DFT results

With DFT-PBE, we obtain for Fe₂Co₃Cu₃ [P4mm, #99] a magnetic moment of 1.27 μB per atom.
Calculations on GaAlNAs [Pmm2] (+1.5% biaxial strain in the (001) plane) with DFT-PBE yield a lattice constant a of 3.574 Å, a lattice constant b of 3.733 Å, a lattice constant c of 5.030 Å, a density of 4.594 g/cm³, a mean distance to the nearest neighbour of 2.125 Å and a shortest distance from As to its first shell of neighbours of 2.393 Å.
With DFT-PBEsol, we obtain for Co3Cu [P-6m2] a density of states within about 0.2 eV of the Fermi level of 1.015 states/eV per atom, a mean Fermi velocity of 2.785 10⁵ m/s, a spin polarisation near the Fermi level of -67.68 % and a largest spin moment on one atom of 1.642 μB.
With DFT-PBE, we obtain for ordered CuTe₀.₅Se₀.₅ [P6̄m2, #187] (-3% equibiaxial strain in (0001)) a lowest optical phonon at the zone centre (negative if imaginary) of 90.49 cm⁻¹.
With DFT-PBE, we obtain for MnFePd6 [Fm-3m] a density of states within about 0.2 eV of the Fermi level of 1.660 states/eV per atom and a largest spin moment on one atom of 4.323 μB.
Calculations on CaSnS₂ [Cmmm, #65] with DFT (r2SCAN) yield a density of 3.873 g/cm³, a mean distance to the nearest neighbour of 2.875 Å, a lattice constant a of 5.750 Å, a lattice constant b of 5.778 Å, a lattice constant c of 5.754 Å and a mean distance from the Ca site to its 6 nearest neighbours of 2.880 Å.
With DFT (LDA), we obtain for ordered Zr₀.₇₅Ti₀.₂₅O₂ [Pmm2, #25] (remark: doubtful: it includes the strain energy of another functional's geometry) a formation energy of -3.65 eV per atom.
Calculations on ordered Hg₀.₅Cd₀.₅BaO₂ [P4/mmm, #123] with SevenNet-l3i5 (machine-learned potential) yield a volume of 21.5 Å³ per atom.
With SevenNet-0+D3(BJ) (machine-learned potential), we obtain for Sr2TiPbO6 [I4/m] a lowest optical phonon at the zone centre (negative if imaginary) of -65.42 cm⁻¹.
With PET-OMat-S+D3(BJ) (machine-learned potential), we obtain for GaAl₅N₆ [P3m1, #156] a formation energy of -1.40 eV per atom.
Calculations on Co2PtPd [Pmmm] with MACE-MPA-0 (machine-learned potential) yield a volume of 13.5 Å³ per atom.
With DFT (r2SCAN), we obtain for ScZnAlO₄ [R3m, #160] a volume of 10.8 Å³ per atom.
With DFT-PBEsol, we obtain for a 2D slab of NbSn₂STe₄Se (remark: doubtful) a density of states within about 0.2 eV of the Fermi level of 0.262 states/eV per atom.
Calculations on PbMnAs₂ [R3m, #160] (P = 4 GPa) with DFT-PBE yield a density of states within about 0.2 eV of the Fermi level of 0.537 states/eV per atom, a mean Fermi velocity of 4.360 10⁵ m/s, a spin polarisation near the Fermi level of -4.49 % and a largest spin moment on one atom of 3.308 μB.
With DFT-PBEsol, we obtain for FePd [R-3m] (-3% biaxial strain in the (0001) plane) a density of states within about 0.2 eV of the Fermi level of 0.719 states/eV per atom, a mean Fermi velocity of 4.484 10⁵ m/s, a spin polarisation near the Fermi level of -54.53 %, a largest spin moment on one atom of 2.765 μB, an energy relative to the unstrained cell of 30.56 meV/atom and a mean in-plane stress, positive in tension of -13.34 GPa. When unstrained FePd (CuAuI type, P4/mmm) is measured, the ordered moment is 2.85 μB (for Fe).
With DFT (LDA), we obtain for Ta₄RuAl₁₁ [C222, #21] a density of 7.662 g/cm³, a mean distance to the nearest neighbour of 2.678 Å, a lattice constant a of 5.371 Å, a lattice constant b of 8.388 Å, a lattice constant c of 10.79 Å and a mean distance from the Ru site to its 12 nearest neighbours of 2.776 Å.
With mBJ, we obtain for ordered Mg₀.₅Cd₀.₂₅Hg₀.₂₅Te [Cm, #8] (-0.75% equibiaxial strain in (001)) a hole mass (harmonic mean over directions) of 0.375 m_e.
Calculations on Pt8GeSi7 [Pm] (-3% uniaxial strain along [001]) with DFT-PBEsol yield a density of states within about 0.4 eV of the Fermi level of 0.255 states/eV per atom, an energy relative to the unstrained cell of 9.002 meV/atom and a uniaxial stress, positive in tension of -6.373 GPa.
Calculations on ordered K₀.₅Li₀.₅BiO₃ [R32, #155] (in the KLiNb₂O₆ lattice) with DFT-PBEsol yield a theoretical smallest direct gap of 0.587 eV.
Calculations on Re₃MoO₁₂ [I4mm, #107] (P = 6 GPa) with DFT-PBEsol yield a lattice constant a of 7.447 Å, a lattice constant c of 7.449 Å, a density of 6.805 g/cm³, a mean distance to the nearest neighbour of 1.852 Å and a mean distance from the Re site to its first shell of neighbours of 1.856 Å.
Calculations on AgLiTa₂S₆ [Cmmm, #65] with DFT-PBEsol yield a formation energy of -0.70 eV per atom.
With Stillinger-Weber (force field), we obtain for zinc-blende HgTe (+1.6% [001] uniaxial strain) a volume of 33.8 Å³ per atom. Experimentally, unstrained HgTe (F-43m) has a volume of 33.50 Å³/atom (diffraction).
Calculations on CaGa₂P₂ [P6₃/mmc, #194] (P = 1 GPa) with DFT-PBE (remark: without LO-TO splitting) yield a highest zone-center phonon of 320 cm⁻¹.
With PET-OMat-S (machine-learned potential), we obtain for B₄SbAs₃ [P4̄3m, #215] a volume of 15.1 Å³ per atom.